DFT results

Ru3CoAl4 (Fmmm, no. 69) by r2SCAN meta-GGA → lattice parameter along the a axis 5.880 Å, cell parameter along the b axis 5.884 Å, cell parameter along the c axis 11.85 Å, density 7.614 g/cm^3, average nearest-neighbor distance 2.543 Å, average nearest-neighbor distance around Co (CN = 8) 2.535 Å
Zr6CoGa2 (P-62m, no. 189) by r2SCAN meta-GGA → lattice parameter along the a axis 7.816 Å, cell parameter along the c axis 3.368 Å
Li2TeO4 (P4122) by DFT (PBEsol) → lattice parameter along the a axis 6.053 Å, cell parameter along the c axis 8.335 Å, density 4.470 g/cm^3, average nearest-neighbor distance 1.920 Å, average nearest-neighbor distance around Te (CN = 6) 1.963 Å [lab value: a = 6.045, c = 8.29 Å (diffraction), density 4.48 g/cm³ (tetragonal, distorted inverse spinel, measured density)]
La5In3O (Fmmm, no. 69), Ge-on-In substitution (9-fold site), site fraction 1/12 by r2SCAN meta-GGA → lattice parameter along the a axis 12.11 Å, cell parameter along the b axis 12.14 Å, cell parameter along the c axis 14.95 Å, avg. dopant–NN distance (9 neighbors) 3.304 Å, lattice volume change on a per-atom basis -1.128 %
MgTi3C (Pm-3m, no. 221), In-on-Mg substitution, site fraction 1/8 by r2SCAN meta-GGA → lattice parameter along the a axis 4.244 Å, avg. dopant–NN distance (12 neighbors) 2.997 Å, lattice volume change on a per-atom basis -0.188 %
Cs2Cu3HfF12 (R-3m, no. 166) by r2SCAN meta-GGA (remark: not the ground state) → lattice parameter along the a axis 7.125 Å, cell parameter along the c axis 20.53 Å [lab value: a = 7.163, c = 20.49 Å (295 K)]
Sc3Rh2In3 (P-62m, no. 189), Al-on-In substitution, site fraction 1/9 by r2SCAN meta-GGA → lattice parameter along the a axis 7.413 Å, cell parameter along the c axis 3.279 Å, avg. dopant–NN distance (12 neighbors) 3.050 Å, lattice volume change on a per-atom basis -0.949 %
ordered PtS0.25Se1.25Te0.5 (P3m1, no. 156), Cl-on-Se substitution (site 1 of 5), site fraction 1/15 by r2SCAN+rVV10 → lattice parameter along the a axis 3.805 Å, cell parameter along the c axis 20.47 Å, avg. dopant–NN distance (3 neighbors) 2.599 Å, lattice volume change on a per-atom basis -0.020 %
MoRh3Al2 (P4/mmm, no. 123) by r2SCAN meta-GGA → lattice parameter along the a axis 2.867 Å, cell parameter along the c axis 9.943 Å, density 9.316 g/cm^3, average nearest-neighbor distance 2.585 Å, average nearest-neighbor distance around Mo (CN = 12) 2.793 Å
Co2NiGa3 (P-3m1, no. 164) by DFT (PBEsol) → lattice parameter along the a axis 4.037 Å, cell parameter along the c axis 9.882 Å, density 9.183 g/cm^3, average nearest-neighbor distance 2.461 Å, shortest interatomic contact 2.452 Å
Sc2Zr2O7 (C2/m, no. 12) by HSE06 hybrid DFT → lattice parameter along the a axis 6.676 Å, cell parameter along the b axis 8.996 Å, cell parameter along the c axis 5.481 Å, density 3.946 g/cm^3, average nearest-neighbor distance 1.985 Å, β angle of the conventional unit cell 100.7 degrees
YPt4GaAl2 (R-3m, no. 166) by r2SCAN meta-GGA → lattice parameter along the a axis 4.248 Å, cell parameter along the c axis 25.97 Å
Ca2Pt3AgGe4 (P-4m2, no. 115) by r2SCAN meta-GGA → lattice parameter along the a axis 4.339 Å, cell parameter along the c axis 10.18 Å
BeCu2SiS4 (I-42m, no. 121), I-on-S substitution, site fraction 1/20 by HSE06 hybrid DFT → lattice parameter along the a axis 5.070 Å, cell parameter along the c axis 10.79 Å, avg. dopant–NN distance (4 neighbors) 2.614 Å, lattice volume change on a per-atom basis 3.085 %
CaZnGe (P6_3/mmc, no. 194) by r2SCAN meta-GGA → lattice parameter along the a axis 4.257 Å, cell parameter along the c axis 8.263 Å, density 4.561 g/cm^3, average nearest-neighbor distance 2.709 Å, shortest interatomic contact 2.458 Å
VRh3 (Pm-3m, no. 221) by r2SCAN meta-GGA → lattice parameter along the a axis 3.774 Å, density 11.11 g/cm^3, average nearest-neighbor distance 2.668 Å, shortest interatomic contact 2.668 Å [lab value: a = 3.795 Å (L1_2)]
MgBe2Zn2S5 (R3m, no. 160) by r2SCAN meta-GGA → lattice parameter along the a axis 3.695 Å, cell parameter along the c axis 45.89 Å
TiMnGaC (P-6m2), B substituting for C, 1 in 8 by r2SCAN meta-GGA → lattice parameter along the a axis 2.996 Å, cell parameter along the c axis 12.78 Å, avg. dopant–NN distance (6 neighbors) 2.095 Å, lattice volume change on a per-atom basis 0.655 %
1T-NbSe2, vanadium-on-Nb substitution, site fraction 1/9 by r2SCAN+D3(BJ) → lattice parameter along the a axis 3.492 Å, cell parameter along the c axis 6.229 Å, avg. dopant–NN distance (6 neighbors) 2.567 Å, lattice volume change on a per-atom basis 0.293 %
TiSnS4 (I-4, no. 82), In-on-Ti substitution, site fraction 1/5 by r2SCAN meta-GGA → lattice parameter along the a axis 5.612 Å, cell parameter along the c axis 10.24 Å, avg. dopant–NN distance (4 neighbors) 2.470 Å, lattice volume change on a per-atom basis 0.103 %
Pb3SnS4 (R-3m, no. 166) by r2SCAN meta-GGA → lattice parameter along the a axis 4.196 Å, cell parameter along the c axis 41.13 Å
Au4AgCu2Sn5 (P3m1, no. 156), Zn-on-Au substitution (site 2 of 4), site fraction 1/12 by r2SCAN meta-GGA → lattice parameter along the a axis 4.255 Å, cell parameter along the c axis 16.05 Å, avg. dopant–NN distance (8 neighbors) 2.823 Å, lattice volume change on a per-atom basis -0.316 %
Pd6SnTe2 (P-62m) by DFT (PBEsol) → lattice parameter along the a axis 7.464 Å, cell parameter along the c axis 3.204 Å
CoAg2Al2 (R3m, no. 160), Cu-on-Co substitution, site fraction 1/7 by r2SCAN meta-GGA → lattice parameter along the a axis 2.835 Å, cell parameter along the c axis 32.81 Å, avg. dopant–NN distance (12 neighbors) 2.766 Å, lattice volume change on a per-atom basis 0.466 %
BaZn2Sb2 (Pnma) by r2SCAN meta-GGA → lattice parameter along the a axis 10.65 Å, cell parameter along the b axis 4.527 Å, cell parameter along the c axis 11.59 Å, density 6.081 g/cm^3, average nearest-neighbor distance 2.835 Å, shortest interatomic contact 2.664 Å [lab value: a = 10.539, b = 4.502, c = 11.639 Å (single crystal, single-crystal X-ray diffraction, on the paper's own axes)]
Y3Ag3Ga8 (C2/m, no. 12) by r2SCAN meta-GGA → lattice parameter along the a axis 13.61 Å, cell parameter along the b axis 9.503 Å, cell parameter along the c axis 4.282 Å
RuPt9Pd2 (P4/mmm, no. 123), Au-on-Pt substitution (site 1 of 4), site fraction 1/18 by r2SCAN meta-GGA → lattice parameter along the a axis 3.911 Å, cell parameter along the c axis 11.87 Å, avg. dopant–NN distance (12 neighbors) 2.767 Å, lattice volume change on a per-atom basis 0.538 %
MnIr2Al3 (P4/mmm, no. 123) by r2SCAN meta-GGA → lattice parameter along the a axis 2.925 Å, cell parameter along the c axis 9.492 Å, density 10.64 g/cm^3, average nearest-neighbor distance 2.595 Å, shortest interatomic contact 2.584 Å
La5CoAu2 (Pbam, no. 55) by r2SCAN meta-GGA → lattice parameter along the a axis 9.036 Å, cell parameter along the b axis 12.84 Å, cell parameter along the c axis 4.012 Å, density 8.190 g/cm^3, average nearest-neighbor distance 2.895 Å, shortest interatomic contact 2.643 Å
TiCu2Al (Fm-3m, no. 225) by r2SCAN meta-GGA → lattice parameter along the a axis 5.984 Å, density 6.260 g/cm^3, average nearest-neighbor distance 2.591 Å, average nearest-neighbor distance around Cu (CN = 8) 2.591 Å [lab value: a = 6.024 Å]
Zn3In2Ge3N8 (Cmm2, no. 35) by r2SCAN meta-GGA → lattice parameter along the a axis 6.512 Å, cell parameter along the b axis 6.592 Å, cell parameter along the c axis 9.382 Å
Ir7Ga (Fm-3m, no. 225), Ni-on-Ir substitution (next to 12 Ir), 3.57% Ni doping by r2SCAN meta-GGA → lattice parameter along the a axis 7.666 Å, avg. dopant–NN distance (12 neighbors) 2.708 Å, lattice volume change on a per-atom basis -0.664 %